Calculated properties

With MACE-MPA-0 (machine-learned potential), we obtain for AlRh2 (I4/mmm) (remark: without LO-TO splitting) a top optical phonon of 287 cm-1.
With DFT (PBE), we obtain for Zr3Te2S (R32) (-0.8% (0001) biaxial strain) (remark: without LO-TO splitting) a top optical phonon of 252 cm-1.
Calculations on Fe2MnNi9 (Cmmm) with MACE-MPA-0 (machine-learned potential) (remark: without LO-TO splitting) yield a top optical phonon of 274 cm-1.
With EAM (force field), we obtain for MoCu2Al (F-43m) (remark: without LO-TO splitting) a top optical phonon of 252 cm-1.
In experiments on SnS2 (P-3m1), the highest zone-centre phonon is 339 cm⁻¹ (single crystal, room-temperature far-infrared reflectivity). Calculations on 1T-tin(IV) sulfide with PBE+D3(BJ) (remark: without LO-TO splitting) yield a top optical phonon of 334 cm-1.
With DFT (r2SCAN), we obtain for PZT 50/50 (Pmm2) (-0.5% (001) biaxial strain) (remark: without LO-TO splitting) a top optical phonon of 735 cm-1.
With MACE-MPA-0 (machine-learned potential), we obtain for Pb3Ti2SnO9 (P4/mmm) (remark: without LO-TO splitting) a top optical phonon of 743 cm-1.
With MACE-MPA-0 (machine-learned potential), we obtain for Li2BiVO6 (P4/m) (remark: without LO-TO splitting) a top optical phonon of 795 cm-1.